First-principles data

Q: What does HSE06@PBE give for a freestanding sheet of SnGePCl (Pmn2$_1$) (1 monolayer)?
A: The calculated band gap is 1.55 eV.

Q: What does vdW-DF-C09 give for the IrNiSi$_2$(100) surface (Pmn2$_1$) (3.5 Å thick) (remark: doubtful: it includes the strain energy of another functional's geometry)?
A: The surface energy is 2.38 J/m2.

Task: estimate the SCAN result for the Al$_6$SbAs$_5$(10$\bar{1}$0) surface (P31m) (6.1 Å thick) (remark: doubtful: it includes the strain energy of another functional's geometry).
Answer: surface energy 0.81 J/m2

Task: estimate the LDA result for ordered Si$_{1.5}$Ge$_{1.5}$N$_4$ (Pm).
Answer: energy of mixing from Si3N4 and Ge3N4 in the P63/m structure 13.23 meV/atom

Task: estimate the EAM (force field) result for the NiCu$_6$(100) surface (C2/m) (8.4 Å thick).
Answer: surface energy 2.22 J/m2

Task: estimate the PBE result for As at the O position in O3-type NaFeO$_2$ (1 out of 14) (remark: not the ground state).
Answer: density of states within about 0.4 eV of the Fermi level 0.387 states/eV per atom, spin polarisation near the Fermi level -45.02 %, net spin moment of the cell 29.99 μB and largest spin moment on one atom 3.730 μB

As measured, undoped VOCl (Pmmn) has a band gap of 2.0 eV.
Task: estimate the PBE0 result for Se at the Cl position in VOCl (Pmmn) (25% Se-doped, under +1.5% (001) epitaxial strain) (remark: doubtful).
Answer: calculated widest gap near the Fermi level 0.656 eV and calculated gap between filled and empty levels 0.656 eV

Task: estimate the r2SCAN+rVV10 result for a freestanding sheet of PdTaNbS$_6$ (Cm) (1 monolayer) (remark: doubtful: it includes the strain energy of another functional's geometry).
Answer: formation energy -0.95 eV/atom

Q: What does PBE give for BiSbTe$_3$ (Immm)?
A: The density of states within about 0.2 eV of the Fermi level is 0.691 states/eV per atom.

Measurements on SnSe (orthorhombic (GeS-type, Pnma)) find an ionisation energy of 4.92 eV ((100) face, XPS secondary cut-off).
Q: What does WC give for a freestanding sheet of alpha-SnSe (Pnma) (1 monolayer)?
A: The ionization potential is 4.41 eV.

Task: estimate the LDA result for Al substituting for Mo in WMoO2S2 (P-6m2) (under -1% of biaxial strain in the (0001) plane (on the ordered crystal's own axes), 1 in 4) (remark: doubtful).
Answer: density of states within about 0.4 eV of the Fermi level 0.283 states/eV per atom

Task: estimate the PBEsol result for the (11-20) surface of ZnGePAs (R3m) (8.0 Å film).
Answer: ionization potential 4.96 eV